Calculated properties

DFT (r2SCAN) gives Ta2Se5 in Cmmm a density of states within about 0.2 eV of the Fermi level of 0.569 states/eV per atom.

Measurements on PtSb (P63/mmc) find a volume of 20.10 Å³/atom (diffraction). DFT (PBEsol) gives NiAs-type PtSb a volume of 20.6 Å³/atom.

vdW-DF gives Cd₂SSe in R3m, no. 160 (+0.5% equibiaxial strain in (0001)) a volume of 30.0 Å³/atom.

TPSS gives SnCd₄S₃Te₂ in I4mm, no. 107 (remark: doubtful: it includes the strain energy of another functional's geometry) a formation energy of -0.36 eV/atom.

revTPSS gives Ge₃SiO₈ in P2/m, no. 10 a mean electron effective mass of 0.26 m_e.

DFT (PBE) gives the Mn-Ni-Sn compound Mn₂NiSn in Ama2, no. 40 a density of states at the Fermi level of 0.804 states/eV per atom, a spin polarisation near the Fermi level of -10.93 % and a largest spin moment on one atom of 2.703 μB.

DFT (r2SCAN) predicts that magnesium cadmium zinc oxide (MgCd₂ZnO₄) in Pmmm, no. 47 has a volume of 11.7 Å³/atom.

When unstrained Fe5B2P (tetragonal, I4/mcm) is measured, the saturation moment per atom is 1.08 μB (extrapolated to 0 K). rev-vdW-DF2 gives Fe₅B₂P in I4/mcm, no. 140 (+4.5% equibiaxial strain in (001)) a net magnetic moment of 1.02 μB/atom.

As measured, MgZnO2 (alloy, P63mc) has a band gap of 4.5 eV (film). MS2 predicts that magnesium zinc oxide (MgZnO₂) in P6̄m2, no. 187 has a theoretical smallest direct gap of 2.047 eV.

DFT (LDA) gives titanium tungsten vanadium carbide (TiWVC₂) in R3m, no. 160 (+2.4% equibiaxial strain in (0001)) a theoretical band gap of 0.00 eV.

In the lab, YTaO4 (phase not stated) shows an optical gap of 5.0 eV (luminescence excitation spectrum). DFT (LDA) gives yttrium tantalum oxide (YTaO₄) in P4̄m2, no. 115 a theoretical band gap of 2.20 eV.

As measured, unstrained ZnS (4H, P63mc) has a band gap of 3.85 eV. HSE06@PBE gives 4H-ZnS in P6₃mc, no. 186 (-0.8% equibiaxial strain in (0001)) a theoretical smallest direct gap of 3.206 eV.

DFT (PBE) gives lead hafnium tin oxide (Pb₂HfSnO₆) in I4mm, no. 107 (at the lattice parameters of Pb₂TiSnO₆) a theoretical smallest direct gap of 2.762 eV.

r2SCAN+D3(BJ) predicts that Mo3VSe8 in Pmm2 (+1.5% shear strain between [001] and [010]) has a theoretical band gap of 0.00 eV.

DFT (PBEsol) gives Cs2GeI6 in Fm-3m (-3.6% uniaxial strain along [110], other dimensions held) a mean distance to the nearest neighbour of 3.006 Å, a shortest distance from Ge to its first shell of neighbours of 2.761 Å and a longest distance from Ge to its first shell of neighbours of 2.768 Å.

PET-MAD-S 1.6 (machine-learned potential) predicts that tungsten molybdenum oxide (W₃MoO₁₂) in P4mm, no. 99 has a volume of 14.0 Å³/atom.

Experiment gives CsH (Fm-3m) a volume of 32.40 Å³/atom (diffraction). DFT (PBEsol) predicts that rock-salt CsH in Fm-3m has a volume of 30.7 Å³/atom.

SevenNet-0 (machine-learned potential) gives lead titanium zirconium oxide (PbTi₂ZrO₆) in P4/mmm, no. 123 a volume of 12.0 Å³/atom.

DFT (PBE) gives Cu3ZnO4 in Pm-3m a formation energy of -0.65 eV/atom.

Experiment gives MgTe (P63mc) a band gap of 3.49 eV (β, wurtzite, direct). HSE03 predicts that wurtzite MgTe has a theoretical smallest direct gap of 3.081 eV.

rVV10 predicts that rhenium molybdenum selenide (ReMoSe₄) in Pmma, no. 51 (P = 2 GPa) has a volume of 20.3 Å³/atom.

DFT (r2SCAN) gives Sn₂GePb₅ in P3m1, no. 156 a density of states within about 0.4 eV of the Fermi level of 0.244 states/eV per atom.

Experiment gives HfN (Fm-3m) a formation enthalpy of -374 kJ/mol, or -1.94 eV/atom (298 K). revTPSS gives hafnium nitride (HfN) in P6₃/mmc, no. 194 (remark: doubtful: it includes the strain energy of another functional's geometry) a formation energy of -1.84 eV/atom.

DFT (PBE) predicts that MnRh2O4 in Fd-3m (+2.25% shear strain between [001] and [110]) has a theoretical smallest direct gap of 0.727 eV.

DFT (PBE) gives TiWSi4 in Amm2 (-0.8% biaxial strain in the (001) plane) a density of states within about 0.2 eV of the Fermi level of 0.582 states/eV per atom, an energy relative to the unstrained cell of 1.867 meV/atom and a mean in-plane stress, positive in tension of -2.196 GPa.

DFT (PBE) gives spinel CoNi2S4 in Fd-3m a density of states within about 0.4 eV of the Fermi level of 0.509 states/eV per atom.

RPBE gives NbHfCN in R3m, no. 160 a density of states within about 0.2 eV of the Fermi level of 0.346 states/eV per atom and a mean Fermi velocity of 6.378 10⁵ m/s.

As measured, InTe (I4/mcm) has a density of 6.29 g/cm³ (298 K). PBE+D3(BJ) predicts that indium telluride (InTe) in P6₃/mmc, no. 194 has a density of 5.682 g/cm³, a mean distance to the nearest neighbour of 2.825 Å, a lattice constant a of 4.313 Å, a lattice constant c of 17.59 Å and a mean distance from the Te site to its 3 nearest neighbours of 2.860 Å.

DFT (PBEsol) predicts that strontium tin telluride (SrSnTe₃) in P6₃/mmc, no. 194 has a volume of 32.8 Å³/atom.

WC gives AgS₄Cl in I4₁/a, no. 88 (at the lattice parameters of AgS₄Br) a density of states within about 0.4 eV of the Fermi level of 0.736 states/eV per atom.

DFT (PBEsol) predicts that Cd₅SSe₂Te₂ in R3m, no. 160 has a density of states within about 0.2 eV of the Fermi level of 0.232 states/eV per atom.

WC predicts that Y₂CsCAs in P4mm, no. 99 (remark: doubtful) has a hole mass (harmonic mean over directions) of 0.662 m_e.